Calculated properties

Within rev-vdW-DF2, Ni2Ga2S5 (space group P63/mmc) is found to have a density of states within about 0.4 eV of the Fermi level of 0.471 states/eV per atom.
Within DFT (PBEsol), FeNi2Se4 (space group #12) (collinear up-up-down state) is found to have a density of states within about 0.4 eV of the Fermi level of 0.792 states/eV per atom, a spin polarisation near the Fermi level of -2.63 %, a largest spin moment on one atom of 0.913 μB and an energy relative to the parallel start of 3.958 meV per Fe atom.
UAu2Si2 (space group I4/mmm) was studied in r2SCAN meta-GGA, where its density of states within about 0.4 eV of the Fermi level equals 0.542 states/eV per atom and its largest spin moment on one atom equals 2.603 μB. Measurements on it find an ordered moment of 0.9 μB (tetragonal ThCr2Si2 type, single crystal, for U, 2 K, single-crystal neutron diffraction with bulk magnetization).
Co5Pd2 (space group #71) (AFM, alternating (110) planes) was studied in DFT (PBEsol), where its density of states within about 0.4 eV of the Fermi level equals 1.901 states/eV per atom and its largest spin moment on one atom equals 1.392 μB.
SrNiIn (space group Pnma) (on the lattice of SrPtIn) was studied in vdW-DF-cx, where its density of states within about 0.4 eV of the Fermi level equals 0.728 states/eV per atom.
La2Co2PbGe3Si2 (space group Cm) was studied in SOGGA11, where its density of states within about 0.4 eV of the Fermi level equals 0.395 states/eV per atom.
Within r2SCAN+D3(BJ), Y6Rh2Al5GaGe4 (space group #38) is found to have a density of states within about 0.4 eV of the Fermi level of 0.277 states/eV per atom.
Within r2SCAN meta-GGA, Ta6HfRu (space group #47) is found to have a density of states within about 0.4 eV of the Fermi level of 0.981 states/eV per atom and an energy relative to the I4/mmm order of -22.60 meV/atom.